DFT results

Task: estimate the DFT-r2SCAN result for RbGeBr2I (P4/mmm) (at a pressure of 4 GPa).
Answer: V/N 31.4 A^3/atom

Q: What does DFT-PBEsol give for TiTaWCo9 (P3m1)?
A: The V/N is 11.2 A^3/atom.

Task: estimate the DFT-PBEsol result for TaW (Cmmm).
Answer: V/N 16.5 A^3/atom

Q: What does DFT-PBEsol give for PdAuSn8 (C222) (+1.5% (001) biaxial strain)?
A: The V/N is 24.6 A^3/atom.

Q: What does DFT-PBE give for La2Co2Al (P4/mbm)?
A: The V/N is 20.9 A^3/atom.

Task: estimate the DFT-PBE result for rutile TiO2 (P42/mnm) (at 4.5 GPa).
Answer: V/N 10.5 A^3/atom
In experiments on TiO2 (P42/mnm) at ambient pressure, the volume is 10.41 Å³/atom (diffraction).

Task: estimate the MACE-MPA-0 (machine-learned potential) result for cubic CuRh2O4.
Answer: V/N 11.4 A^3/atom
Measurements on CuRh2O4 (I41/amd) find a volume of 10.76 Å³/atom (295 K, diffraction).

Task: estimate the PET-MAD-S 1.6 (machine-learned potential) result for Ti8CN3 (C222) (+2% (001) biaxial strain).
Answer: V/N 13.1 A^3/atom

Q: What does DFT-PBE give for GeSe (Ibam) (at 2 GPa)?
A: The V/N is 23.5 A^3/atom.
Measurements on GeSe (Pnma) at ambient pressure find a volume of 22.91 Å³/atom (diffraction).

Task: estimate the PET-OMAD-S (machine-learned potential) result for ZnPbPAs (P3m1).
Answer: V/N 24.7 A^3/atom

Task: estimate the DFT-r2SCAN result for awaruite (Ni3Fe).
Answer: V/N 10.8 A^3/atom
As measured, Ni3Fe (Pm-3m) has a volume of 11.14 Å³/atom (diffraction).

Q: What does SevenNet-0 (machine-learned potential) give for SnGe6Pb (P3m1)?
A: The V/N is 27.9 A^3/atom.

Q: What does MACE-MPA-0 (machine-learned potential) give for SrCaPb2O6 (P4/mmm)?
A: The V/N is 15.5 A^3/atom.

Task: estimate the DFT-r2SCAN result for La3NbO7 (Cmcm).
Answer: V/N 14.9 A^3/atom
Measurements on it find a volume of 15.01 Å³/atom (diffraction).

Task: estimate the DFT-PBE result for W2MoO9 (Cmmm) (ε_[100] = -2%, uniaxial).
Answer: V/N 15.1 A^3/atom

Q: What does PBEsol+U give for Ba3Ti2SnO9 (Cmmm) (at a pressure of 5 GPa)?
A: The V/N is 12.9 A^3/atom.

Q: What does DFT-r2SCAN give for B1 yttrium monotelluride?
A: The V/N is 29.2 A^3/atom.
Measurements on it find a volume of 28.57 Å³/atom (diffraction).

Q: What does GFN1-xTB (tight binding) give for Ge7C (C2/m)?
A: The V/N is 21.2 A^3/atom.

Task: estimate the DFT-r2SCAN result for KAlRu2O6 (Imm2) (-0.5% biaxial strain in the (001) plane).
Answer: V/N 10.7 A^3/atom

Q: What does MACE-MPA-0 (machine-learned potential) give for BaSrBi4O12 (P2/m)?
A: The V/N is 17.7 A^3/atom.

Task: estimate the DFT-r2SCAN result for Y4As2Se3 (P-6m2).
Answer: V/N 27.7 A^3/atom

Q: What does DFT (LDA) give for In2TeSe (R3m)?
A: The V/N is 31.0 A^3/atom.

Task: estimate the CHGNet 0.3.0 (machine-learned potential) result for Mg3VO4 (Pm-3m).
Answer: V/N 10.0 A^3/atom

Q: What does DFT-PBE give for PdNi2 (Immm) (ferromagnetic configuration)?
A: The V/N is 12.5 A^3/atom.

Task: estimate the PBE+D3 result for InGaSe2 (R3m).
Answer: V/N 27.5 A^3/atom

Task: estimate the DFT-PBE result for TaSiCSn (Pmm2).
Answer: V/N 17.1 A^3/atom

Task: estimate the PBE+D3(BJ) result for HfSSe (P2/m) (+0.5% uniaxial strain along [001]).
Answer: V/N 23.0 A^3/atom

Task: estimate the DFT-PBE result for fluorite-type PtSn2 (Fm-3m) (-0.8% (001) biaxial strain).
Answer: V/N 23.7 A^3/atom
Measurements on unstrained PtSn2 (Fm-3m) find a volume of 22.25 Å³/atom (diffraction).

Task: estimate the DFT-PBEsol result for Cd2SSe (P3m1) (ε_[0001] = +1.5%, uniaxial).
Answer: V/N 26.4 A^3/atom

Q: What does PET-OMat-S (machine-learned potential) give for KLaPt2Sb2 (Pmm2)?
A: The V/N is 27.1 A^3/atom.

Q: What does SevenNet-l3i5 (machine-learned potential) give for WMoCuAl5 (P4/mmm) (-1.5% biaxial strain in the (110) plane)?
A: The V/N is 14.5 A^3/atom.

Q: What does DFT-PBEsol give for NbSiC2 (P3m1) (ε_[1-100] = +1.5%, uniaxial)?
A: The V/N is 12.2 A^3/atom.